First-principles data

Crystal	Space group	Case	measured	Theory	Remark	Result
MgO$_{2}$Zn	I4$_{1}$/amd	-	-	MACE-MPA-0 (machine-learned potential)	-	lowest optical phonon at the zone centre (negative if imaginary) 150.2 cm⁻¹
indium(II) sulfide	Pnnm	-	volume = 23.29 Å³/atom (diffraction)	r2SCAN+D3(BJ)	-	volume 23.8 Å³/atom
Al$_{3}$Ga$_{2}$N$_{3}$P$_{2}$	R3m	-	-	DFT-r2SCAN	-	lowest optical phonon at the zone centre (negative if imaginary) 71.25 cm⁻¹
Ruddlesden–Popper O$_{10}$Sr$_{4}$Ti$_{3}$	-	-	-	AM05	-	volume 12.6 Å³/atom
NaCl-type gallium(III) antimonide	-	-	-	PET-MAD-S 1.6 (machine-learned potential)	-	volume 23.6 Å³/atom
L21 AlFe$_{2}$Ta	-	+0.8% equibiaxial strain in (110)	-	HSE12s	-	calculated band gap 1.75 eV
CoCuPd	Imm2	-	-	DFT-HSE06	doubtful: it relaxed to a cell whose proportions differ from the given one's by over 8%	magnetic moment 0.82 μB/atom
Ga$_{2}$GeSe	I$\bar{4}$2d	under 2 GPa pressure	-	DFT-HSE06	-	calculated band gap 1.32 eV
CoSn2	Fm-3m	-1% biaxial strain in the (001) plane	unstrained CoSn2 (I4/mcm): volume = 18.42 Å³/atom (diffraction)	WC	-	volume 18.9 Å³/atom
InAlPSb	P2221	-	-	GAM	-	hole mass (harmonic mean over directions) 0.123 m_e; shear modulus (Hill average) 31.52 GPa; Young's modulus (Hill average) 78.04 GPa; Poisson's ratio (Hill average) 0.238; Vickers hardness (empirical estimate) 4.760 GPa
Ag$_{8}$CuNi	Cmmm	+3% (001) biaxial strain, out-of-plane dimension fixed	-	DFT-r2SCAN	-	mean distance to the nearest neighbour 2.773 Å; shortest distance from Cu to its first shell of neighbours 2.690 Å; longest distance from Cu to its first shell of neighbours 2.900 Å
kagome iron monogermanide	-	-	FeGe (B20, P213): saturation moment per atom = 0.5 μB (bulk, field-saturated helimagnet)	DFT-r2SCAN	-	magnetic moment 1.10 μB/atom